DFT (LDA) predicts that NiGaF6 (R-3) has a near-Fermi-level density of states (DOS, window half-width ≈ 0.4 eV) of 0.414 states/eV per atom, a spin polarization near the Fermi level of 56.07 % and a maximum atom-resolved spin moment of 0.754 μB.

DFT (r2SCAN) gives a neutral Cd vacancy in Cs2AuCdO (P-1) (30-atom cell) an average nearest-neighbor outward relaxation at the defect site of 0.455 Å and a largest displacement magnitude among host-lattice atoms of 0.501 Å.

hybrid DFT (HSE06) gives a (100) surface slab of Ru4Ni3 (approximately 8 Å thick, {221} in cubic notation, with rhodium replacing the outermost ruthenium) a computed band gap of 0.00 eV.

WC gives LaBiFe2O6 (R32) (remark: doubtful: it includes the strain energy of another functional's geometry) an enthalpy of formation of -1.89 eV atom⁻¹.

DFT (PBEsol) predicts that the (10-10) surface of LiGaPb2O6 (P-31m) (4.7 Å film) has an electron affinity of 5.71 eV.

hybrid DFT (HSE06) gives BaZrN2 (P4/nmm) a length of lattice vector a of 4.150 Å, a unit-cell parameter c of 8.405 Å, a density ρ of 5.887 g/cc, an average nearest-neighbor distance of 2.230 Å and a minimum distance between any two atoms of 1.985 Å. Experiment gives BaZrN2 (P4/nmm) a = 4.161, c = 8.392 Å (powder, diffraction).

DFT (r2SCAN) predicts that Fe2GaSi (P4/mmm) has a length of lattice vector a of 2.770 Å and a unit-cell parameter c of 5.667 Å.

rev-vdW-DF2 gives a neutral Sn interstitial in CuIn2Sn2 (C2/c) (30-atom cell) a near-Fermi-level density of states (DOS, window half-width ≈ 0.4 eV) of 0.419 states/eV per atom.

DFT (PBEsol) predicts that a neutral vacant Te site (Va_{Te}) (site 1 of 5) in La4BiTe7 (P-4m2) (24-atom supercell, elemental reference states) (remark: doubtful) has a formation energy of 2.21 eV.

r²SCAN+rVV10 gives a neutral H interstitial (H_{i}) in AgCuSnTe3 (P21/m) (24-atom supercell, elemental reference states) (remark: doubtful: it includes the strain energy of another functional's geometry) a formation energy of 0.36 eV.

BLYP gives Al substituting for Ga in Pt2AgGa (P4/mmm) (1 in 8) a near-Fermi-level density of states (DOS, window half-width ≈ 0.4 eV) of 0.254 states/eV per atom.

DFT (r2SCAN) gives the (100) surface of YScGa (P4/nmm) (12.7 Å film) a surface energy γ of 1.27 J/m^2.

MVS predicts that a neutral Ni vacancy (site 2 of 2) in MgNi2AsO6 (R3) (40-atom cell) has a near-Fermi-level density of states (DOS, window half-width ≈ 0.4 eV) of 0.151 states/eV per atom, a spin polarization near the Fermi level of 90.46 %, a net μ_spin per cell of 7.999 μB and a maximum atom-resolved spin moment of 1.510 μB.

DFT (PBEsol) predicts that V2Cr2GaSe8 (Imm2) has a near-Fermi-level density of states (DOS, window half-width ≈ 0.4 eV) of 0.442 states/eV per atom, a spin polarization near the Fermi level of -35.39 % and a maximum atom-resolved spin moment of 2.321 μB.

DFT (PBEsol) gives HfTiFeIr (F-43m) an elastic tensor component C11 of 294.5 GPa, an elastic tensor component C12 of 158.1 GPa, an elastic tensor component C44 of 67.21 GPa, a Poisson's ratio (Voigt–Reuss–Hill average) of 0.350, a polycrystalline longitudinal sound velocity of 4.724 km/s and an isotropic aggregate VS of 2.267 km/s.

r²SCAN+rVV10 gives a Cr-for-Pt substitution (Cr_{Pt}) (site 3 of 3) in PtS (P42/m) (1 in every 16 substituted) a computed largest energy gap near the Fermi level of 0.379 eV and a computed occupied-unoccupied gap of 0.379 eV. As measured, PtS (tetragonal, B17, P42/mmc) has a band gap of 0.64 eV (polycrystal, thermal gap, p-type).

DFT (PBEsol) gives LaPdGeP(100) (P4/nmm) (film thickness 6.2 Å) a near-Fermi-level density of states (DOS, window half-width ≈ 0.2 eV) of 0.564 states/eV per atom.

Stillinger-Weber (force field) predicts that ZnCdHg3STe4 (Cm) has a Hill-averaged shear modulus GH of 17.65 GPa, an isotropic Young's modulus in the Voigt–Reuss–Hill (VRH) scheme of 47.18 GPa, a highest Γ-point phonon frequency of the simulation cell of 389.6 cm⁻¹, a Poisson's ratio (Voigt–Reuss–Hill average) of 0.336, a polycrystalline longitudinal sound velocity of 3.157 km/s and an isotropic aggregate VS of 1.567 km/s.

r²SCAN+D3(BJ)-ATM gives Ti4GaC2Se(11-20) (P-6m2) (film thickness 7.8 Å) a computed band gap of 0.00 eV.

PET-MAD-S 1.6 (machine-learned potential) predicts that Ti2Ta4Nb (P-1) has an enthalpy of formation of 0.03 eV atom⁻¹.

HISS+SOC predicts that a free-standing 2D crystal of Bi5SbS3Te6 (Cm) (2-layer slab) (remark: doubtful) has a VBM depth below vacuum of 5.10 eV.

HISS predicts that Y3Ir2In4 (P-6) has an elastic tensor component C33 of 108.6 GPa, an elastic tensor component C44 of 68.09 GPa and a Poisson's ratio (Voigt–Reuss–Hill average) of 0.315.

DFT (PBEsol) gives PbCd2SeTe2(010) (Cm) (film thickness 6.8 Å) an electron affinity of 3.79 eV.

PET-OMAD-S (machine-learned potential) gives Ag4B4TeSSe6 (P1) an average volume per atom of 18.7 A^3/atom.